First-principles data

TaVO₅ [No. 10] by HSE => calculated E_gap 2.2 eV
HfZrTiSe₆ [No. 146], two-dimensional (2D) nanosheet, 1 layer by RPBE => E_vac − E_CBM 5.1 eV
ordered Ge₀.₇Si₀.₃ [No. 44], point defect Vac_Ge× (site 4 of 4), 30-atom cell, Si-rich by GGA-PBE (remark: doubtful: it includes the strain energy of another functional's geometry) => formation energy E_f 2.3 eV
SnGe2 [P3m1], (11-20) surface, 8.5 Å film, hydrogen-capped by GGA-PBEsol => E_vac − E_CBM 3.8 eV
GeS2, sheet by PBEsol+D3(BJ) => VBM depth below vacuum 5.3 eV
TiGa₃ [No. 221], (111) slab, 4.5 Å film by GGA-PBEsol => electron work function 4.4 eV
Se [No. 221] by PET-OMat-S (machine-learned potential) => volume 23 Å³ per atom [experiment: Se (P21/c): volume = 29.81 Å³/atom (299 K, diffraction)]
TaWMo [No. 107], (100) slab, 4.8 Å film by EAM (force field) => specific surface energy 2.6 J m⁻²
Mg2CdZnO4 [P3m1] by PW91 => calculated largest energy gap near the Fermi level 1.029 eV, calculated HOMO-LUMO energy gap ΔE_HL 1.029 eV
BaPbZr₂O₆ [No. 38], point defect Vac_O× (3-fold site), 30-atom cell, from the pure elements by GGA-PBEsol => formation energy E_f 5.1 eV
WGeSi [Ibam], (100) surface, 8.0 Å film by r²SCAN => DOS within ~0.2 eV of E_F 0.580 states/eV per atom
ordered Cd₀.₈Hg₀.₂Te [No. 160] by MACE-MPA-0 (machine-learned potential) => bulk elastic modulus 34 GPa